InAl4PSb4 (space group R3m)
functional: HISS
calculated VBM–CBM gap: 0.70 eV

Cu3Sn4 (space group #12), +3.38% shear, axes [100] and [010]
functional: HSE06 hybrid DFT
calculated VBM–CBM gap: 0.00 eV

CsK2P (space group #225), same cell size and shape as RbK2P
functional: HSE06 hybrid DFT
calculated VBM–CBM gap: 2.19 eV

VAuGa2 (space group #123)
functional: DFT-LDA
calculated VBM–CBM gap: 0.00 eV

HfOSe (space group P4/nmm)
functional: B1WC
calculated VBM–CBM gap: 1.83 eV

KCd2InSe4 (space group I-42m), +3% biaxial strain in the (001) plane, other dimensions held
functional: DSH
calculated VBM–CBM gap: 1.70 eV

KNbO3 (space group Amm2), +2.25% shear strain between [001] and [100]
functional: GW (G₀W₀@r2SCAN)
calculated VBM–CBM gap: 3.62 eV

Cs2HgClBr3 (space group #71), biaxial ε_∥ = +0.5%, (100) plane
functional: DD-r2SCANH
calculated VBM–CBM gap: 3.39 eV

MgLi2SiTe4 (space group I-42m), -1% uniaxial strain along [100]
functional: HSE06 hybrid DFT
calculated VBM–CBM gap: 2.25 eV

ordered ZnS0.5Se0.5 (space group #156)
functional: HLE17
calculated VBM–CBM gap: 2.54 eV

KInS2 (space group I-4m2)
functional: r2SCANh
calculated VBM–CBM gap: 2.68 eV

CuAlSTe (space group Cc), +1% biaxial strain in the (001) plane
functional: CAM-B3LYP+SOC
calculated VBM–CBM gap: 5.10 eV

ordered BBr0.5I2.5 (space group #6)
functional: HSE06+D3
calculated VBM–CBM gap: 3.71 eV

Zn2Sn2S3Se (space group Cm)
functional: HSE06 hybrid DFT
calculated VBM–CBM gap: 1.49 eV

Co3AsTe4 (space group #121)
functional: HSE12s
calculated VBM–CBM gap: 0.00 eV

CaPtGeSi2 (space group #107), same cell size and shape as CaNiGeSi2
functional: DFT-LDA
calculated VBM–CBM gap: 0.00 eV

KVCl3 (space group #194)
functional: HSE06 hybrid DFT
remark: not the ground state
calculated VBM–CBM gap: 3.08 eV

Ta3Ti2 (space group I4/mmm)
functional: HISS
calculated VBM–CBM gap: 0.00 eV

Pt6CuSb (space group #225)
functional: WC
calculated VBM–CBM gap: 0.00 eV

Ag2CuRu (space group I-4m2)
functional: MS-PBEl
calculated VBM–CBM gap: 0.00 eV

MoSi2-type Au2Al, biaxial ε_∥ = -1%, (001) plane
functional: SOGGA
calculated VBM–CBM gap: 0.00 eV
experiment: unstrained Au2Al (phase not stated): band gap 0 eV (metallic, no gap)

Rb2Ga2SiGe (space group #187), biaxial ε_∥ = +3%, (0001) plane
functional: PBEsol+SOC
remark: doubtful: the gap is so narrow that the bands may be crossed or inverted
calculated VBM–CBM gap: 0.09 eV

Nowotny–Juza LiZnAs
functional: DFT-LDA
calculated VBM–CBM gap: 0.76 eV
experiment: band gap 1.51 eV (300 K, optical absorption edge)

Ba2AuTlO4 (space group P4/mmm), on the lattice of Ba2AuInO4
functional: LAK
calculated VBM–CBM gap: 0.00 eV